First-principles data

cesium copper tribromide (CsCuBr3) (C2221), (010) plane strained biaxially by -1.5% by DFT-PBEsol => volume per atom 28.9 Å³ per atom [experimental value: unstrained CsCuBr3 (C2221): volume 30.98 Å³/atom (diffraction)]
NaCl-type lanthanum monotelluride, (110) plane strained biaxially by -1.5% by DFT-PBEsol => volume per atom 32.1 Å³ per atom [experimental value: unstrained LaTe (Fm-3m): volume 32.91 Å³/atom (diffraction)]
BaSrHf2O6 (P4/mmm) by PET-OMAD-S (machine-learned potential) => volume per atom 14.0 Å³ per atom
Hf3VCN3 (I4mm) by DFT-PBEsol (remark: doubtful) => volume per atom 11.0 Å³ per atom